First-principles data

Calculations on Ga7PSb6 (space group I-4m2) with GGA-PBEsol (remark: without LO-TO splitting) yield a maximum zone-center phonon frequency (no LO-TO splitting) of 304 cm-1.
With LDA, we obtain for MgTaZn (space group P4/nmm) a V/N of 16.7 A^3/atom.
With evGW0@r2SCAN, we obtain for Pb2MgSe2Te (space group Immm) a calculated band gap Eg of 0.70 eV.
Calculations on VRh (space group P2/m) (+2% (001) biaxial strain) with WC yield a density of states within about 0.2 eV of the Fermi energy of 0.792 states/eV per atom.
Calculations on BaHfSb2 (space group C2/m) with HSE yield a calculated band gap Eg of 0.00 eV.
Calculations on ZnPb3O4 (space group Pmm2) (in the unit cell of ZnSn3O4) with r2SCAN+rVV10 yield a lowest optical phonon frequency at Γ (imaginary shown as negative) of 58.17 cm-1.
With r²SCAN, we obtain for KAuS2 (space group Pmmm) a lowest optical phonon frequency at Γ (imaginary shown as negative) of 80.84 cm-1, an orientation-averaged phonon thermal conductivity at 300 K of 3.051 W/m·K and an average lattice thermal conductivity of the isotopically pure crystal at 300 K of 3.078 W/m·K.
Calculations on BaAu3Ga (space group I4mm) with HSE (remark: doubtful: it includes the strain energy of another functional's geometry) yield an E_form of -0.55 eV atom⁻¹.
Calculations on Hf2GaSb3 (space group P-4m2) (external pressure of 3 GPa) with r²SCAN yield a density of states within about 0.2 eV of the Fermi energy of 0.328 states/eV per atom.
With optPBE-vdW, we obtain for hexagonal Laves phase Be2V a density of states within about 0.4 eV of the Fermi energy of 0.829 states/eV per atom.
Calculations on 2H-stannic sulfide (under +2.25% shear between [1-100] and [0001]) with r2SCAN+rVV10 yield a calculated smallest direct gap of 2.197 eV. Experimentally, unstrained SnS2 (CdI2 type, P-3m1) has a smallest direct gap of 2.88 eV (single crystal, forbidden direct transitions, optical absorption).
Calculations on LaInF6 (space group Fm-3m) (-1% (001) biaxial strain) with r²SCAN yield a lowest optical phonon frequency at Γ (imaginary shown as negative) of -58.05 cm-1, a ⟨ε∞⟩ of 1.964, a zero-frequency electronic refractive index (directional average) of 1.401 and an extraordinary minus ordinary refractive index of 0.000.
With LDA, we obtain for δ′-dititanium nitride a density of states within about 0.2 eV of the Fermi energy of 0.400 states/eV per atom.
Calculations on In4As2NP (space group Cm) (+2% uniaxial strain along [001]) with r²SCAN yield a strain energy per atom of 2.393 meV atom⁻¹ and a tension-positive uniaxial stress of 1.605 GPa.
With r²SCAN, we obtain for Ca2PdNiZn (space group Imm2) (external pressure of 10 GPa) a maximum first-shell bond length around palladium of 2.894 Å and a volume change of -11.10 %.
Calculations on Fr2Au6Se3S (space group Cm) with PET-MAD-S 1.6+D3(BJ) (machine-learned potential) (remark: doubtful: it relaxed to a cell whose proportions differ from the given one's by over 8%) yield an E_form of -0.48 eV atom⁻¹.
Calculations on Cu2CdSnSSe3 (space group Cm) (+2% strain applied along the [010] axis) with GGA-PBEsol yield a strain energy per atom of 1.953 meV atom⁻¹ and a tension-positive uniaxial stress of 1.359 GPa.
Calculations on CaAuF5 (space group P-1) (+1% biaxial strain in (001), no Poisson relaxation) with DD-RSH-CAM yield a calculated band gap Eg of 8.88 eV.
With rev-vdW-DF2, we obtain for lead disulfide (PbS2) (space group Pa-3) (remark: doubtful: it includes the strain energy of another functional's geometry) an E_form of -0.42 eV atom⁻¹.
Calculations on SrTiPt (space group P4/nmm) with r²SCAN yield a V/N of 24.9 A^3/atom.
With r²SCAN, we obtain for RbNaLi2Se2 (space group P4mm) (remark: doubtful) a directionally averaged hole effective mass (harmonic mean) of 0.986 m₀.
With HSE, we obtain for NiPt (space group R-3m) (+2.25% (10-10) biaxial strain) a V/N of 14.0 A^3/atom.
Calculations on TaRuAs (space group F-43m) with TASK yield a directionally averaged hole effective mass (harmonic mean) of 0.601 m₀.
Calculations on Pt2AgS3 (space group P-3m1) with MACE-MPA-0 (machine-learned potential) yield a V/N of 19.3 A^3/atom.
With r²SCAN, we obtain for Zr3In (space group Pm-3n) a density of states within about 0.2 eV of the Fermi energy of 1.072 states/eV per atom, an arithmetic mean of the Voigt and Reuss shear moduli of 53.77 GPa, a Hill-averaged Young's modulus of 137.1 GPa, an elastic stiffness c11 of 192.6 GPa, an elastic stiffness c12 of 55.69 GPa and an elastic stiffness c44 of 45.73 GPa.
Calculations on Y3CuNi2 (space group P4/mmm) with r²SCAN yield a calculated band gap Eg of 0.00 eV.
Calculations on AlZn2SbSO5 (space group P1) with LDA (remark: doubtful: it includes the strain energy of another functional's geometry) yield an E_form of -1.82 eV atom⁻¹.
Calculations on Ca3BBiO3 (space group P63/mmc) with GGA-PBEsol yield a bulk modulus B0 of 62 GPa.
With PBEsol+D3(BJ), we obtain for Rb2Li2CaZnSe4 (space group C222) (under +3.38% shear between [010] and [001]) a strain energy per atom of 0.995 meV atom⁻¹ and a shear stress component of 0.380 GPa.
Calculations on Mo2WN6 (space group C222) with GGA-PBEsol yield a bulk modulus B0 of 101 GPa.
With r²SCAN, we obtain for H4NF (space group P-43m) a lowest optical phonon frequency at Γ (imaginary shown as negative) of 239.4 cm-1.
Calculations on ZrGa2 (space group Cmcm) with MACE-MPA-0 (machine-learned potential) yield a V/N of 18.3 A^3/atom. Measurements on ZrGa2 (Cmmm) find a volume of 17.69 Å³/atom (diffraction).